HSE06 run on ZnBe2S3 (Cc) finished: ΔHf = -1.1 eV/atom
r2SCAN+rVV10 run on PtSeO₄ (Cmcm) finished: me* = 0.50 mₑ
r2SCAN run on MoCo₃Si₄ (R3), +1% biaxial strain in the (0001) plane finished: strain perpendicular to the (0001) plane = -0.816 %
r2SCAN+rVV10 run on MoSeTe (P3m1), on the lattice of MnSeTe finished: elastic tensor component C13 = 30.56 GPa, elastic tensor component C33 = 76.91 GPa, elastic tensor component C44 = 38.61 GPa, ν (Hill average) = 0.225
PET-OMat-S (machine-learned potential) run on TiP-type HfAs (P63/mmc), +1% biaxial strain in the (0001) plane finished: atomic volume = 20 Å^3/atom
HSE06 run on ScSeO (P1̄) finished: ΔHf = -2.4 eV/atom
MACE-MPA-0 (machine-learned potential) run on α-Ga₄GeO₈, -3% uniaxial strain along [010] finished: atomic volume = 11 Å^3/atom [measured: unstrained Ga4GeO8 (C2/m): volume 10.84 Å³/atom (diffraction)]
SevenNet-0+D3(BJ) (machine-learned potential) run on RbPbCl₃ (R3̄), +1.6% biaxial strain in the (11-20) plane, other dimensions held finished: strain energy = 1.560 meV atom⁻¹, average in-plane stress (σxx + σyy)/2 (tensile > 0) = 0.443 GPa
HSE06 run on Mn₂Rh₃Bi (P3̄m1) finished: calculated band gap = 0.0 eV
PBEsol run on ordered Ga₂.₅Al₀.₅BN₄ (P3m1), at 6 GPa finished: atomic volume = 10 Å^3/atom
HSE06+D3(BJ) run on C2I4O2Pt2 (C2/c), at 4 GPa finished: calculated min. direct gap = 2.288 eV, directional harmonic mean hole mass ⟨1/mh*⟩⁻¹ = 1.341 mₑ
r2SCAN+D3(BJ) run on BiNSe2F6 (Cmmm) (remark: doubtful: two programs disagree under rev-vdW-DF2) finished: me* = 0.48 mₑ
HSE06 run on PbLa₂O₄ (Fd3̄m), on the lattice of BaLa2O4 finished: calculated band gap = 3.9 eV
HSE06 run on Mg₄Nb₂O₉ (P321), P321 order with 8% unlike pairs finished: calculated band gap = 3.6 eV
r2SCAN run on H-type La₂Si₂O₇, +1.6% uniaxial strain along [010] (remark: without LO-TO splitting) finished: highest-frequency Γ mode without LO–TO splitting = 1027 1/cm
HSE06 run on RbPb2F5 (I4/mmm) finished: calculated band gap = 5.0 eV